DFT results

Calculations on zinc-blende indium arsenide (F-43m) with GGA-PBE yield a volume of 30 Å³/atom. In the lab, it shows a volume of 27.79 Å³/atom (diffraction).